DFT results

We ran PBEsol on the (111) surface of In in Im-3m (8.8 Å film) (remark: doubtful: it includes the strain energy of another functional's geometry) and found that its surface energy per unit area is 0.48 J m-2. Experimentally, In (I4/mmm) has a mean surface energy of 0.6 J/m².

We ran rev-vdW-DF2 on the Vac_Hf^{0} defect (next to 6 S) in ZrHf2S3Se3 in P3m1, no. 156 (36-atom cell) (remark: doubtful) and found that its total spin moment per cell is 0.368 Bohr magnetons and its maximum spin magnetic moment on a single atom is 0.054 Bohr magnetons.

We ran MACE-MPA-0 (machine-learned potential) on ZrHf5C3N3 in Cm, no. 8 and found that its bulk modulus is 267 GPa.

We ran HSE06 on As substituting for S in a sheet of Al4Te2SeS (1 in 4) and found that its computed largest spacing between adjacent energy levels near the Fermi level is 1.322 eV, its computed occupied-unoccupied gap is 0.708 eV, its total spin moment per cell is 1 Bohr magnetons and its maximum spin magnetic moment on a single atom is 0.282 Bohr magnetons.

When zinc metatitanate in C2/m, no. 12 is calculated with PBE, the average volume per atom is 11.7 Å3/atom.

We ran r2SCAN on Ge substituting for In in InBSb2 in P-4m2 (1 in 8) and found that its substitution energy is 0.73 eV.

We ran WC on a (110)-oriented surface of niobium monophosphide in I41md, no. 109 (8.2 Å film) (remark: doubtful: it includes the strain energy of another functional's geometry) and found that its surface energy per unit area is 2.45 J m-2.

When a (100)-oriented surface of Si3Ge2Sn in Imm2, no. 44 (6.1 Å film, hydrogen-capped) is calculated with HSE06, the computed minimum direct energy gap is 1.793 eV.

When Al2GaP3 in Cmc21 is calculated with PBE, the average volume per atom is 20.9 Å3/atom.

When a (010)-oriented surface of marcasite-type osmium diphosphide in Pnnm, no. 58 (14.7 Å film) is calculated with PBE (remark: doubtful: it includes the strain energy of another functional's geometry), the surface energy per unit area is 1.85 J m-2.

When MoTiS2Se2 in P3m1, no. 156 is calculated with rev-vdW-DF2, the D(E) averaged from about 0.4 eV below to about 0.4 eV above EF is 0.269 states/eV per atom.

When the (010) surface of SnSi5 in Imm2 (17.8 Å film, hydrogen-capped) is calculated with r2SCAN, the surface energy γ relative to the bulk crystal and gas-phase H2 is 0.148 J m-2.

We ran HSE06 on a (100)-oriented surface of titanium orthosilicate in Cmmm, no. 65 (12.5 Å film) and found that its IP is 8.71 eV.

We ran PBE on a (100)-oriented surface of dilithium cyanamide in I4/mmm, no. 139 (5.6 Å film) and found that its IP is 4.86 eV.

We ran LDA on ordered InP0.5Sb0.5 in P3m1, no. 156 (under +0.5% of biaxial strain in the (0001) plane) and found that its D(E) averaged from about 0.4 eV below to about 0.4 eV above EF is 0.071 states/eV per atom.

When the Mn_Mo defect in MoTa in Cmmm, no. 65 (12.5% Mn) is calculated with PBE, the unit cell dimension a is 3.220 Å, the unit-cell parameter b is 4.639 Å, the cell parameter along the c axis is 4.441 Å, the mean distance between the dopant and its 8 nearest neighbours is 2.762 Å and the relative change in mean atomic volume is -1.608 %.

We ran PBE on a (11-20)-oriented surface of YKS2 in R-3m, no. 166 (4.1 Å film) and found that its average nearest-neighbour interatomic distance is 2.738 Å, its separation of the film's two opposite outermost atomic planes is 2.331 Å and its shortest interatomic distance d_min is 2.583 Å.

When a sheet of Nb2CS2 in R-3m (1 layer) is calculated with PBE+D3(BJ), the energy of cleavage is 0.60 J m-2.

We ran r2SCAN on a (100) film of AlVLi2O4 (about 10 Å thick (on the ordered crystal's own axes), with Co for the outermost V) and found that its maximum spin magnetic moment on a single atom is 2.381 Bohr magnetons.

We ran r2SCAN on NiPdSi2 in Pmmn, no. 59 and found that its E_f is -0.39 eV atom⁻¹.

When a (110)-oriented surface of ordered In0.5Al0.5N in I-42d, no. 122 (8.3 Å film) is calculated with PBEsol, the conduction band minimum below the vacuum level is 4.39 eV.

We ran LDA on the Vac_P^{0} defect (site 2 of 2) in Al6P5N in P31m, no. 157 (36-atom cell) and found that its computed occupied-unoccupied gap is 0.000 eV.

We ran PBE on a (11-20)-oriented surface of zinc germanium diarsenide in R3m, no. 160 (6.0 Å film) and found that its D(E) averaged from about 0.2 eV below to about 0.2 eV above EF is 0.391 states/eV per atom.

When the Pb_Sc defect in scandium sesquioxide in R-3c, no. 167 (25% Pb) is calculated with PBEsol (remark: doubtful: the moment doesn't fit the electron count, so bands are partly filled on this k-mesh), the computed largest spacing between adjacent energy levels near the Fermi level is 2.777 eV and the computed occupied-unoccupied gap is 0.000 eV. In experiments on undoped Sc2O3 (Ia-3), the band gap is 5.7 eV.

When rutile-type silicon(IV) oxide (under +1.2% of biaxial strain in the (001) plane) is calculated with PBE, the computed largest spacing between adjacent energy levels near the Fermi level is 4.840 eV and the computed occupied-unoccupied gap is 4.840 eV. In experiments on unstrained SiO2 (P42/mnm), the optical gap is 8.75 eV (single crystal, 290 K, optical absorption threshold).

We ran MACE-MPA-0 (machine-learned potential) on a (110)-oriented surface of inverse Heusler RuMn2Si in F-43m, no. 216 (8.1 Å film) and found that its surface energy per unit area is 2.04 J m-2.

When a (001)-oriented surface of tantalum disilicide in I4/mmm, no. 139 (12.3 Å film) is calculated with CHGNet 0.3.0 (machine-learned potential), the surface energy per unit area is 0.66 J m-2.

We ran PBEsol on Cl substituting for S (site 2 of 4) in Zn5S4Se in R3m (25% Cl) (remark: doubtful) and found that its total spin moment per cell is 0.156 Bohr magnetons and its maximum spin magnetic moment on a single atom is 0.042 Bohr magnetons.

When the Mn_Mo defect in AlMoB in C2/c, no. 15 (1 in 10) is calculated with r2SCAN (remark: doubtful), the total spin moment per cell is 2.687 Bohr magnetons.

When a (10-10) film of MoTaN2 (about 7 Å thick, with As for the outermost N) is calculated with PBEsol, the D(E) averaged from about 0.2 eV below to about 0.2 eV above EF is 0.578 states/eV per atom.

When the Sn_Sb defect (site 1 of 2) in a sheet of GeSb2S2Te2 (12.5% Sn) is calculated with PBEsol, the computed largest spacing between adjacent energy levels near the Fermi level is 0.234 eV and the computed occupied-unoccupied gap is 0.000 eV.

We ran PBE on the (010) surface of CoWP in Pnma (3.8 Å film) and found that its average nearest-neighbour interatomic distance is 2.299 Å, its separation of the film's two opposite outermost atomic planes is 2.233 Å and its shortest interatomic distance d_min is 2.201 Å.